First-principles data

## ZrVCo₂Si₂ (Pmn2₁)
DFT (PBEsol) results
density of states within about 0.4 eV of the Fermi energy: 0.817 states/eV per atom

## Ba4HgCdSn2 (R-3m), (10-10) surface, 3.5 Å film
PET-MAD-S 1.6 (machine-learned potential) results
surface energy: 0.50 J m⁻²

## 3C-silver(001) surface, 8.1 Å thin film
vdW-DF results
computed E_gap: 0.00 eV
expt.: bulk Ag (Fm-3m): band gap 0 eV (a metal, no gap)

## TiMoN (P31m), neutral Mo self-interstitial (Moᵢ), 27-atom supercell, elemental reference states
DFT (LDA) results
remark: doubtful: it includes the strain energy of another functional's geometry
formation energy: 6.09 eV

## B2 cobalt aluminide (Pm3̄m)
DFT (PBE) results
density of states within about 0.4 eV of the Fermi energy: 0.418 states/eV per atom

## cubic spinel cadmium indate
DFT (PBEsol) results
a: 9.191 angstrom
calculated density: 6.948 g/cm³
⟨dNN⟩: 2.188 angstrom
average distance from Cd to its 4 nearest neighbors: 2.193 angstrom
expt.: a = 9.166 Å (diffraction), density 6.92 g/cm³ (spinel, powder)

## Ga₃Al₂As₅ (Cm), Si atom occupying a Ga lattice site (Si_Ga) (site 2 of 2), 1-in-9 replacement
DFT (PBE) results
a: 7.042 angstrom
b-axis lattice constant: 20.36 angstrom
c: 4.088 angstrom
average nearest-neighbor distance at the 4-coordinate dopant site: 2.441 angstrom
relative change in volume per atom: 0.525 %

## HfZr₃Si₄Se₂S₂ (I4mm)
DFT (PBEsol) results
largest normal-mode wavenumber at the simulation cell's Brillouin-zone center: 407.0 cm⁻¹
formation energy referenced to the P4mm phases of Zr₂Si₂SeS and Hf₂Si₂SeS: 0.238 meV/atom

## Ta₂CSe(010) surface (Imm2), 9.7 Å thin film
LDA+SOC results
density of states within about 0.2 eV of the Fermi energy: 0.544 states/eV per atom

## Ni₃In₂Sb₂(010) surface (Cm), 4.1 Å thin film
MACE-MPA-0 (machine-learned potential) results
surface energy: 0.84 J m⁻²

## SiGe(112̄0) surface (R3̄m), H-terminated 3.9 Å slab
DFT (PBE) results
VBM depth below vacuum: 4.98 eV

## Co2Pd (P-3m1), (11-20) surface, 3.9 Å film
DFT (r2SCAN) results
work function φ: 4.47 eV

## Mn₂Au₅ (C2/m)
PET-OMat-S (machine-learned potential) results
cell volume per atom: 17.0 A^3/atom
expt.: volume 16.67 Å³/atom (diffraction)

## Bi2Te2Se (R3m), sheet, 1 layer
PBE+D3(BJ) results
remark: doubtful
EA: 4.22 eV

## AlIn₃N₄ (P4̄3m)
DFT (PBEsol) results
modulus of rigidity (Hill average): 64.61 GPa
VRH Young's modulus: 169.6 GPa
formation energy referenced to the F4̄3m phases of InN and AlN: 32.76 meV/atom
isotropic Poisson ratio (VRH): 0.312
Vickers hardness predicted by an empirical model: 9.756 GPa
speed of sound (longitudinal, polycrystalline): 6.125 km s⁻¹

## In₃GaSc₂N₆ (Cm)
WC results
electron band mass: 0.18 m₀